tetragonal NbSnBaN3 [No. 129] was studied in r2SCAN meta-GGA, where its formation energy equals -0.83 eV per atom. Within r2SCAN+rVV10, rhombohedral In4LiAs3 [No. 166] is found to have a formation energy of -0.28 eV per atom. Within r2SCAN meta-GGA, TmSc3O6 [Pcca] is found to have a formation energy of -3.88 eV per atom. rhombohedral VTiCa2N4 [No. 166] was studied in r2SCAN meta-GGA, where its formation energy equals -1.40 eV per atom. Within r2SCAN meta-GGA, monoclinic Hf3O5 [No. 12] is found to have a formation energy of -3.30 eV per atom. InGe3N5 [Pca21] was studied in r2SCAN meta-GGA, where its formation energy equals -0.09 eV per atom. Within r2SCAN+U, tetragonal Ru2TiO6 [No. 136] (without spin polarization) is found to have a formation energy of -1.88 eV per atom. trigonal TiNiB6N6F6 [No. 147] was studied in r2SCAN+rVV10, where its formation energy equals -2.08 eV per atom. orthorhombic Fe10NiO16 [No. 20] was studied in r2SCAN+U, where its formation energy equals -1.66 eV per atom. Within r2SCAN meta-GGA, monoclinic AlPO4 [No. 8] is found to have a formation energy of -1.78 eV per atom. Measurements on AlPO4 (P3221) find a formation enthalpy of -1734 kJ/mol (298.15 K, HF solution calorimetry of Juza et al.). Within r2SCAN meta-GGA, Mn3Si [Fm-3m] (no spin) is found to have a formation energy of 0.08 eV per atom. In the lab, Mn3Si (Fm-3m) shows a formation enthalpy of -137 kJ/mol (298 K). Na2FeAlMo2O10 [P-6m2] was studied in r2SCAN+U, where its formation energy equals -2.15 eV per atom. triclinic Sn4Sc3B [No. 2] was studied in r2SCAN meta-GGA, where its formation energy equals -0.55 eV per atom. cubic Ru3Ba2O9 [No. 197] was studied in r2SCAN meta-GGA, where its formation energy equals -1.81 eV per atom. orthorhombic AlCo2La [No. 59] (without spin polarization) was studied in r2SCAN meta-GGA, where its formation energy equals -0.07 eV per atom. Within r2SCAN meta-GGA, Ti2TaC [C2/m] is found to have a formation energy of -0.51 eV per atom.